r²SCAN run on MgTiPdIn (P4mm), Ge substituting for In, 1 in 8 finished: ΔE_sub = 0.03 eV
HSEsol run on (110)-oriented Al5Ni2CoRu2 surface (#99), 6.2 Å film finished: N(E) within ~0.2 eV of EF = 0.316 states/eV per atom
rVV10 run on germanium telluride (#69) (remark: doubtful: it relaxed to a cell whose proportions differ from the given one's by over 8%) finished: atomic volume = 29.1 Å3/atom; vs observed: GeTe (Fm-3m): volume = 27.27 Å³/atom (diffraction)
HISS run on SiGe (P4122), (001) surface, 12.5 Å film, hydrogen-capped finished: calculated Eg = 1.91 eV; vs observed: Si0.5Ge0.5 (alloy, amorphous): optical gap = 1.45 eV (film, hydrogenated a-Si,Ge:H, about 50 at.% Ge, glow discharge, Tauc plot)
GGA-PBEsol run on Al5InSb6 (#156), neutral missing antimony atom (site 4 of 6), 48-atom cell, from the pure elements finished: formation energy = 3.13 eV
rev-vdW-DF2 run on Zn2In4Se5S3 (Pm) finished: formation energy per atom = -0.56 eV/atom
PET-OMat-S (machine-learned potential) run on Fe2MnScC (#123) finished: atomic volume = 11.5 Å3/atom
r²SCAN run on L12 Ru3Nb, indium substitutional on niobium, 1 in 8 finished: lattice parameter along the a axis = 3.878 Å, average distance from the dopant site to its 12 nearest neighbors = 2.774 Å, atomic volume change ΔΩ/Ω0 = 0.502 %
r²SCAN run on PtCu2Al (I-4m2), neutral Cu-on-Al antisite, 32-atom cell finished: average nearest-neighbor outward relaxation at the defect site = -0.013 Å, displacement d_max of the most displaced host atom = 0.044 Å
r²SCAN+SOC run on Ga5Cu6Hf3 (#12), neutral missing copper atom (6-fold site), 28-atom cell, from the pure elements (remark: doubtful: it includes the strain energy of another functional's geometry) finished: formation energy = 0.91 eV
HSE run on W3Nb4 (#8) (remark: doubtful: it includes the strain energy of another functional's geometry) finished: formation energy per atom = -0.04 eV/atom
HSE run on (010)-oriented Ga2In3AsSb4 surface (#8), 8.9 Å film finished: ionization potential = 5.00 eV
optPBE-vdW run on GaAgMgCa (#216), cadmium substitutional on silver, 1 in 8 (remark: doubtful: it includes the strain energy of another functional's geometry) finished: ΔE_sub = -0.04 eV
r²SCAN run on Cu7Ir (#225), neutral copper-on-iridium antisite defect, 32-atom cell, Cu-rich finished: formation energy = 0.05 eV
AM05 run on LaFeAl4 (Pmma), (001) surface, 6.9 Å film finished: net magnetization = 0.23 μB/atom
r²SCAN run on ordered Cd0.5Zn0.5O (#115), aluminum substitutional on zinc, 1 in 8 finished: ΔE_sub = -3.84 eV
r²SCAN+SOC run on NbTa4VC6 (#156), neutral missing niobium atom, 48-atom cell, from the pure elements (remark: doubtful: it includes the strain energy of another functional's geometry) finished: formation energy = 4.11 eV
r²SCAN-L run on SnMoSe4 (#59) finished: N(E) within ~0.4 eV of EF = 0.479 states/eV per atom
r²SCAN run on ordered Hf0.5Zr0.5Au (#99), neutral missing gold atom (next to 8 Au, 2 Hf and 4 Zr), 32-atom cell finished: N(E) within ~0.4 eV of EF = 0.511 states/eV per atom
mBEEF run on Ta3Nb (P4/mmm), neutral Ta vacancy (next to 8 Ta), 32-atom cell, Ta-rich (remark: doubtful: it includes the strain energy of another functional's geometry) finished: formation energy = 3.38 eV
HSE run on Y4SiGeS2 (#119), phosphorus substitutional on germanium, 1 in 4 (remark: doubtful: it includes the strain energy of another functional's geometry) finished: ΔE_sub = -2.00 eV
GGA-PBEsol run on Ba5Ta4O15 (P-3m1), Y substituting for Ba (site 1 of 3), 1 in 5 finished: calculated ε(lowest unoccupied) − ε(highest occupied) = 0.000 eV
HSE03 run on (010)-oriented AuAgK2S2 surface (#12), 9.5 Å film finished: electron affinity (EA) = 2.15 eV
AM05 run on Bi2PtSe (#166), neutral missing bismuth atom, 28-atom cell finished: N(E) within ~0.4 eV of EF = 0.468 states/eV per atom